AlHfMo3O8 in P63mc by r2SCAN+U -> computed smallest direct gap 2.98 eV
monoclinic Cs₂BiVO₆ in P2₁/m by HSE06 -> computed smallest direct gap 2.73 eV
monoclinic NaNi₂O₄ in P2₁/m by r2SCAN+U -> computed smallest direct gap 0.68 eV
monoclinic NaCaSnBrCl₄ in Cm by HSE06 -> computed smallest direct gap 2.73 eV, computed band gap with SOC 2.64 eV
monoclinic MoO₃ (molybdenum trioxide) in P2₁/c by HSE06 -> computed smallest direct gap 3.31 eV, density 4.66 g/cm3 [observed: MoO3 (molybdite, Pnma): density 4.709 g/cm³ (X-ray density); MoO3 (orthorhombic alpha-MoO3, Pnma): smallest direct gap 3.2 eV (nanostructure, diffuse reflectance spectroscopy)]
triclinic Ti₃O₄(TeO₃)₂ in P1̄ by HSE06 -> computed smallest direct gap 4.02 eV, computed band gap with SOC 3.85 eV, density 5.10 g/cm3, formation energy ΔEcp relative to the most competing phases 37 meV per atom
orthorhombic MnGeO₄ in Cmmm by HSE06 -> computed smallest direct gap 2.68 eV, computed band gap with SOC 2.35 eV, density 5.76 g/cm3, formation energy ΔEcp relative to the most competing phases 1 meV per atom
monoclinic Sr₄AlNbO₈ in P2₁/c by HSE06 -> computed smallest direct gap 4.59 eV
monoclinic Rb₂Mo₃O₁₀ (rubidium trimolybdate) in C2/c by HSE06 -> computed smallest direct gap 4.97 eV, computed band gap with SOC 4.90 eV
tetragonal CuGaSnTe₄ in I4̄ by HSE06 -> computed smallest direct gap 1.26 eV, density 5.70 g/cm3, formation energy ΔEcp relative to the most competing phases 7 meV per atom
orthorhombic ordered KCd₀.₅Zn₀.₅P in Pmm2 by HSE06 -> computed smallest direct gap 1.28 eV
Mo(SO4)S in P4/nmm by r2SCAN+U -> computed smallest direct gap 0.28 eV
tetragonal Ca₃MgS₄ in P4/mmm by r2SCANh -> computed smallest direct gap 3.42 eV, density 2.59 g/cm3, formation energy ΔEcp relative to the most competing phases 44 meV per atom
BiSc3Se6 in R-3 by HSE06 -> computed smallest direct gap 2.27 eV, density 5.03 g/cm3
trigonal ordered Ga₂SiAsTe₀.₅Se₁.₅ in P3m1 by HSE06 -> computed smallest direct gap 1.38 eV
rhombohedral SrCd₃O₄ in R3̄m by HSE06 -> computed smallest direct gap 1.91 eV, density 7.30 g/cm3, formation energy ΔEcp relative to the most competing phases 25 meV per atom
tetragonal Cs₇Lu₃Ga₄HfO₁₆ in P4̄ by r2SCANh -> computed smallest direct gap 4.76 eV, density 5.62 g/cm3, formation energy ΔEcp relative to the most competing phases 70 meV per atom
ZrTiO4 in P2/c by HSE06 -> computed smallest direct gap 4.43 eV [observed: ZrTiO4 (alloy, Pbcn): band gap 3.65 eV (diffuse reflectance at room temperature)]
tetragonal Sr₅Bi₂O₂ in P4/mmm by HSE06 -> computed smallest direct gap 1.19 eV
tetragonal Cd₃Se₄ in P4̄2₁m by r2SCAN+D4 -> computed smallest direct gap 1.69 eV
cubic Cs₂NaSbF₆ in Fm3̄m by rev-vdW-DF2 -> computed smallest direct gap 4.44 eV
orthorhombic ordered ZnGa₁.₂₅Al₀.₇₅O₄ in Pmma by HSE06 -> computed smallest direct gap 4.79 eV
orthorhombic Ba₃Ge in Cmcm by r2SCAN+rVV10 -> computed smallest direct gap 0.12 eV
monoclinic NbVTe₂Cl₆O₂F₈ in Cm by HSE06 -> computed smallest direct gap 4.03 eV, computed band gap with SOC 4.00 eV